Calculated properties

Cs2Ag2ZrTe4 (C222) | r2SCAN+rVV10 | ρ: 5.52 g/cc | crystal binding energy relative to isolated atoms: 3.59 eV/atom
iridium ditelluride (P1̄) | r2SCAN meta-GGA | mean atomic volume: 25.2 Å3/atom [experiment: IrTe2 (C2): volume 23.77 Å³/atom (100 K, diffraction)]
palladium silver arsenide Pd₈Ag₂As (P4/mmm) | r2SCAN meta-GGA | mean atomic volume: 15.8 Å3/atom
KTa2Se4 (P-6m2), (0001) surface | DFT (PBE) | surface energy per unit area: 0.27 J/m²
TaOF3 (Cmcm) | r2SCAN+rVV10 | self-trapping energy EST of a hole: 0.83 eV | self-trapped hole level depth: 2.75 eV
ScAu₂ intermetallic (I4/mmm), (112) facet | r2SCAN+rVV10 | surface energy per unit area: 1.67 J/m²
Ba₂La₃Ac₃In₈ intermetallic (Pm3̄m) | r2SCAN+rVV10 | net magnetic moment μ: 0.00 μB/atom
VMo4B2As (I4/mcm) | r2SCAN+rVV10 | net magnetic moment μ: 0.00 μB/atom